Q: What does BLYP give for Se substituting for I (site 1 of 2) in CsCrI3 (Pbcn) (1 in 24) (remark: doubtful: it includes the strain energy of another functional's geometry)?
A: The energy of substitution is 0.23 eV.

Q: What does DFT-PBEsol give for a Te atom occupying a Sb lattice site (Te_Sb) (site 4 of 4) in Al3In3As2Sb4 (Cm, No. 8) (12.5% Te doping)?
A: The calculated gap between the highest occupied and lowest unoccupied levels is 0.000 eV.

Q: What does hybrid DFT (HSE06) give for a neutral Se monovacancy (V_Se) (site 3 of 4) in Sn4PbMgSe6 (P2/m, No. 10) (24-atom host supercell, chemical potentials taken from the elemental phases) (remark: doubtful: it includes the strain energy of another functional's geometry)?
A: The E_form is 2.30 eV.

Task: estimate the HSEsol+SOC result for the (100) surface of LaIrSbO (P4/nmm) (6.3 Å film).
Answer: calculated bandgap 0.00 eV

Task: estimate the hybrid DFT (HSE06) result for Ti3V2C5 (C2/m).
Answer: formation energy -0.85 eV per atom

Q: What does OFR2 give for NaGeBiTe3 (P3m1, No. 156)?
A: The calculated bandgap is 1.05 eV.

Task: estimate the DFT (r2SCAN) result for TiMnTe8 (P422) (remark: doubtful).
Answer: bulk elastic modulus 26 GPa

Q: What does hybrid DFT (HSE06) give for the (010) face of Ni3La3Ge2 (Cmcm, No. 63) (10.3-Å-thick slab) (remark: doubtful: it includes the strain energy of another functional's geometry)?
A: The surface energy σ is 0.84 J m-2.

Task: estimate the DFT (r2SCAN) result for a neutral La monovacancy (V_La) in ZrLa3Sb5 (P6_3/mcm, No. 193) (36-atom supercell).
Answer: average outward relaxation of the first-neighbor shell around the defect 0.003 Å and maximum change in position of a host atom 0.193 Å

Measurements on bulk Au (Fm-3m) find a band gap of 0 eV (a metal, no gap).
Q: What does HISS give for the (311) face of bcc gold (12.2-Å-thick slab)?
A: The calculated bandgap is 0.00 eV.

Q: What does DFT (r2SCAN) give for a Br atom occupying a B lattice site (Br_B) in AlB2-type magnesium diboride (site fraction 1/48)?
A: The near-Fermi-level density of states (DOS, window half-width ≈ 0.4 eV) is 0.188 states/eV per atom.

Q: What does SOGGA give for the (101) surface of Mg5Zn4Al4 (I4/m) (3.8 Å film) (remark: doubtful)?
A: The near-Fermi-level density of states (DOS, window half-width ≈ 0.2 eV) is 0.532 states/eV per atom.

Task: estimate the PBEsol+DMFT result for a K atom occupying a Cs lattice site (K_Cs) in NbCs2ClI5 (I4mm, No. 107) (25% K doping).
Answer: largest persistent d-electron local moment in the paramagnet 0.990 μB and maximum equal-time d-shell moment 1.724 μB

Task: estimate the r²SCAN+SOC result for neutral Zr on the Bi site (Zr_Bi) in BiZr2Sc2As (I4mm, No. 107) (30-atom host supercell, chemical potentials taken from the elemental phases) (remark: doubtful: it includes the strain energy of another functional's geometry).
Answer: E_form 3.32 eV

Task: estimate the PET-OMat-S (machine-learned potential) result for Cu on a lattice site (Cu_Ru) in face-centered cubic ruthenium metal (site fraction 1/27).
Answer: energy of substitution 0.56 eV

Task: estimate the DFT (r2SCAN) result for a K atom occupying a Ba lattice site (K_Ba) in Nb5Ba2O9 (P4/mmm, No. 123) (site fraction 1/4) (remark: doubtful: two programs disagree under PBEsol).
Answer: energy of substitution 1.65 eV